{"formula": "beta-tin(II) tetraborate", "xc": "DFT-r2SCAN", "magnetization M [Bohr magnetons per atom]": 0.0}
{"formula": "Mn2FeAl", "sg": "P4mm", "case": "double counting: fixed, kelvin: 600", "xc": "PBEsol+DMFT at 600 K with a fixed double counting, paramagnetic", "DMFT bandgap Eg in the PM phase [eV]": 0.0, "largest long-time local moment (z component, paramagnetic DMFT) [μB]": 3.1, "highest DMFT-calculated instantaneous local moment along the quantization axis [μB]": 3.39}
{"formula": "Tl2CaF4", "sg": "Pbam", "xc": "DFT-HSE06", "theoretical min. direct gap [eV]": 3.28}
{"formula": "Be2SiO4 (beryllium orthosilicate)", "sg": "R-3", "xc": "r2SCAN0", "theoretical min. direct gap [eV]": 9.22, "ρ [g/cm^3]": 3.02, "formation energy ΔEcp relative to the most competing phases [meV/atom]": -13, "measured": "band gap = 8.5 eV (single crystal, 300 K, estimate from VUV reflection and luminescence excitation spectra), density = 2.98 g/cm³ (phenacite)"}
{"formula": "TlCaBr3 (thallium calcium bromide)", "sg": "Pnma", "xc": "r2SCAN+rVV10", "mean atomic volume [Å³/atom]": 31}
{"formula": "rhombohedral lanthanum nickel manganese oxide", "xc": "DFT-HSE06", "theoretical min. direct gap [eV]": 3.33}
{"formula": "NdMnReO6", "sg": "P312", "xc": "r2SCAN+U", "mean atomic volume [Å³/atom]": 13}
{"formula": "PbYMn2O6", "sg": "Pmc21", "xc": "DFT-r2SCAN", "maximum atomic magnetic moment μ_max [μB]": 2.99, "magnetic polarization J [T]": 0.72, "modulus of the electron spin polarization P(EF) [%]": 100, "energetic preference for ferromagnetism over the lowest-lying alternative ordering [meV per magnetic atom]": 31}
{"formula": "NaTaO3 (sodium metatantalate)", "sg": "Fd-3m", "xc": "r2SCAN+rVV10", "mean atomic volume [Å³/atom]": 14, "measured": "NaTaO3 (Pnma): volume = 11.74 Å³/atom (diffraction)"}
{"formula": "NbVF6", "sg": "P-1", "xc": "r2SCAN+U fit to orders, Monte Carlo", "TC (energy-mapping method) [K]": 44}
{"formula": "SiI2 (silicon diiodide)", "sg": "P-1", "xc": "r2SCAN+rVV10", "magnetization M [Bohr magnetons per atom]": 0.0}
{"formula": "MgZrF6 (magnesium fluorozirconate)", "sg": "Cmcm", "xc": "DFT-r2SCAN", "ρ [g/cm^3]": 2.75, "E_coh per atom [eV atom⁻¹]": 5.51}